Task: estimate the PBEsol result for AgHg2TlTe4 [I-42m].
Answer: mean atomic volume 34.3 Å³/atom

Task: estimate the r2SCAN+SOC result for PtTeSe [Pmn21].
Answer: mean atomic volume 23.5 Å³/atom

Task: estimate the r2SCAN result for Zn6S5Se [C2/m].
Answer: mean atomic volume 16.6 Å³/atom

Q: What does PBEsol give for Sc2In2AlN5 [R3m] (at 8 GPa)?
A: The mean atomic volume is 10.8 Å³/atom.

Q: What does HSE06 give for CuAlSnS4 [I-4]?
A: The mean atomic volume is 22.1 Å³/atom.

Q: What does PET-MAD-S 1.6 (machine-learned potential) give for AgInSn [I4mm]?
A: The mean atomic volume is 22.7 Å³/atom.

Q: What does LDA give for Cu2ZnSnS4 [I-42m] ([100] axis strained uniaxially by +3%)?
A: The mean atomic volume is 19.0 Å³/atom.
Experiment gives unstrained Cu2ZnSnS4 (I-4) a volume of 20.02 Å³/atom (293 K, diffraction).

Task: estimate the PBEsol result for Zr2Co2FeNi [C2/m].
Answer: mean atomic volume 13.4 Å³/atom

Q: What does r2SCAN+D3(BJ) give for Al2Se5 [C2/m] ([010] axis strained uniaxially by -1%)?
A: The mean atomic volume is 24.8 Å³/atom.

Q: What does r2SCAN give for HfTiAu2 [P4mm] (at 10 GPa)?
A: The mean atomic volume is 17.1 Å³/atom.

Q: What does PET-MAD-S 1.6 (machine-learned potential) give for GeSi7C2 [R3m] (-1% (0001) biaxial strain)?
A: The mean atomic volume is 16.0 Å³/atom.

Q: What does mBEEF give for K2Na2OSe [P4mm] (-1.6% (100) biaxial strain)?
A: The mean atomic volume is 22.0 Å³/atom.

Q: What does r2SCAN give for In4BP4Sb [R3m] (at 3 GPa)?
A: The mean atomic volume is 23.7 Å³/atom.

Task: estimate the MS0 result for La2Ni3Ge [P-6m2] (+0.5% (0001) biaxial strain).
Answer: mean atomic volume 19.7 Å³/atom

Q: What does PBEsol give for Ge3Si [R3m] (-1% (0001) biaxial strain)?
A: The mean atomic volume is 21.6 Å³/atom.

Task: estimate the SevenNet-l3i5 (machine-learned potential) result for Ag2Sb [Fm-3m].
Answer: mean atomic volume 23.9 Å³/atom

Task: estimate the r2SCAN result for SnPtGe [F-43m].
Answer: mean atomic volume 20.5 Å³/atom

Q: What does MS-B86bl give for Mg3Sc4Ta [P4/mmm]?
A: The mean atomic volume is 23.0 Å³/atom.

Task: estimate the PBEsol result for CuAl2-type CuIn2 [I4/mcm].
Answer: mean atomic volume 19.1 Å³/atom

Q: What does PET-OMat-S (machine-learned potential) give for WO3 [Pbcm] (-1.5% uniaxial strain along [100]) (remark: doubtful)?
A: The mean atomic volume is 14.2 Å³/atom.
As measured, unstrained WO3 (P21/c) has a volume of 13.24 Å³/atom (diffraction).

Task: estimate the PET-OMAD-S (machine-learned potential) result for Sc3AgAl3Ge2 [P-62m].
Answer: mean atomic volume 17.7 Å³/atom

Q: What does r2SCAN+D3(BJ)-ATM give for Na3InI2Cl4 [P-1]?
A: The mean atomic volume is 28.8 Å³/atom.

Q: What does r2SCAN give for Sn7Se5Te2 [R-3m]?
A: The mean atomic volume is 28.6 Å³/atom.

Task: estimate the r2SCAN+SOC result for HfTiSi [P4/nmm].
Answer: mean atomic volume 17.1 Å³/atom